NaBe4As3 [R-3m] by DFT (PBEsol) (remark: without LO-TO splitting) → highest Γ-point phonon frequency 618 cm-1
Ga2AlN3 [I-4m2], at 7.5 GPa by evGW@r²SCAN → computed VBM–CBM gap 4.72 eV; vs experimental value: Ga2AlN3 (alloy, P63mc): band gap 4.09 eV (film, photoluminescence peak)
copper zinc tin sulfide [I-4], -4.5% uniaxial strain along [001] by DFT (PBEsol) (remark: doubtful: differences from other cells or methods may come from unequal k-meshes, smearings or other settings) → κ_l,avg (300 K) 11.93 W m⁻¹ K⁻¹, basal-plane (⊥ c) lattice thermal conductivity at T = 300 K 12.41 W m⁻¹ K⁻¹, κ_L,c(300 K) 10.97 W m⁻¹ K⁻¹, orientation-averaged phonon thermal conductivity at 300 K for isotopically pure material 12.17 W m⁻¹ K⁻¹; vs experimental value: unstrained Cu2ZnSnS4 (I-4): thermal conductivity 5.1 W/(m K) (single crystal, 295 K, 3-omega method), thermal conductivity 4.72 W/(m K) (300 K)
GaAlN2 [P-4m2], at 5 GPa by r2SCAN meta-GGA → lowest optical-branch frequency at the BZ center (negative for an imaginary mode) 178.0 cm-1, κ_l,avg (300 K) 128.9 W m⁻¹ K⁻¹, basal-plane (⊥ c) lattice thermal conductivity at T = 300 K 150.1 W m⁻¹ K⁻¹, κ_L,c(300 K) 86.55 W m⁻¹ K⁻¹, orientation-averaged phonon thermal conductivity at 300 K for isotopically pure material 140.2 W m⁻¹ K⁻¹
Ti2Ge3C5 [P3m1] by DFT (PBEsol) → bulk modulus B_0 176 GPa
IrRuCu2Al4 [Cmm2] by r2SCAN meta-GGA → mean atomic volume 13.2 Å3/atom
InMnO3 [P63/mmc], at 3 GPa by r2SCAN meta-GGA → net magnetization 0.80 μB per atom
K2VBr3F [Immm], on the lattice of K2VCl3F by optB88-vdW → net magnetization 0.43 μB per atom